Computed values

anti-CdI2-type OTi2, +1.5% shear strain between [11-20] and [1-100]
functional: HSE06 hybrid DFT
remark: without LO-TO splitting
highest-frequency Γ mode without LO–TO splitting: 506 cm-1

SrN6 (space group Fddd)
functional: HSE06 hybrid DFT
remark: without LO-TO splitting
highest-frequency Γ mode without LO–TO splitting: 2223 cm-1

A15 Mo3Si (space group Pm-3n, no. 223), on the lattice of Ti3Si
functional: SevenNet-0 (machine-learned potential)
remark: without LO-TO splitting
highest-frequency Γ mode without LO–TO splitting: 289 cm-1

V5Ni (space group P2/m), +1.5% biaxial strain in the (001) plane, other dimensions held
functional: DFT (PBEsol)
remark: doubtful: it relaxed to a cell whose proportions differ from the given one's by over 8%; without LO-TO splitting
highest-frequency Γ mode without LO–TO splitting: 289 cm-1

Hf2N2Te (space group Immm, no. 71)
functional: MACE-MPA-0 (machine-learned potential)
remark: without LO-TO splitting
highest-frequency Γ mode without LO–TO splitting: 543 cm-1

Bi4CaK2Rb2Sr3 (space group Fmm2, no. 42), on the lattice of Rb2K2Sr3CaSb4
functional: r2SCAN meta-GGA
remark: without LO-TO splitting
highest-frequency Γ mode without LO–TO splitting: 182 cm-1

w-AsB
functional: DFT (PBEsol)
remark: without LO-TO splitting
highest-frequency Γ mode without LO–TO splitting: 702 cm-1
observed: AsB (zinc blende, F-43m): highest zone-centre phonon = 698 cm⁻¹ (single crystal, 294 K, Raman spectroscopy)

Zr3Sn (space group Pm-3m)
functional: DFT (PBEsol)
remark: without LO-TO splitting
highest-frequency Γ mode without LO–TO splitting: 186 cm-1

FeHfTi2 (space group Immm, no. 71)
functional: MACE-MPA-0 (machine-learned potential)
remark: without LO-TO splitting
highest-frequency Γ mode without LO–TO splitting: 228 cm-1

Al2CuRu (space group Cmmm, no. 65)
functional: DFT (PBEsol)
remark: without LO-TO splitting
highest-frequency Γ mode without LO–TO splitting: 416 cm-1

AsCa2Cu2P (space group P-6m2, no. 187)
functional: HSE06 hybrid DFT
remark: without LO-TO splitting
highest-frequency Γ mode without LO–TO splitting: 261 cm-1

GeSi6Sn (space group P-42m, no. 111)
functional: r2SCAN meta-GGA
remark: without LO-TO splitting
highest-frequency Γ mode without LO–TO splitting: 475 cm-1